DFT results

GFN1-xTB (tight binding) run on ordered Si0.5Ge0.5 [Pmma], +3.6% uniaxial deformation along [001] finished: atomic volume = 23.4 Å3/atom
DFT-PBE run on TiVC2 [R-3m], (11-20) in-plane biaxial strain of -3% finished: atomic volume = 9.1 Å3/atom
r2SCAN+rVV10 run on YPbAsI2 [P-6m2] finished: atomic volume = 45.0 Å3/atom
BLYP run on CrFe3O6 [R3] finished: atomic volume = 10.4 Å3/atom
RPBE run on Li2PbNAs [P4/mmm] finished: atomic volume = 17.5 Å3/atom
DFT-PBEsol run on MgMo4Al [C2/m], (001) in-plane biaxial strain of +2.4% finished: atomic volume = 16.3 Å3/atom
GFN1-xTB (tight binding) run on PdNi7Si8 [Cm], -1% biaxial strain in the (001) plane (remark: doubtful: it relaxed to a cell whose proportions differ from the given one's by over 8%) finished: atomic volume = 14.1 Å3/atom
DFT-PBE run on wurtzite BN, -1.6% uniaxial deformation along [11-20] finished: atomic volume = 5.9 Å3/atom [observed: unstrained BN (F-43m): volume 5.91 Å³/atom (diffraction)]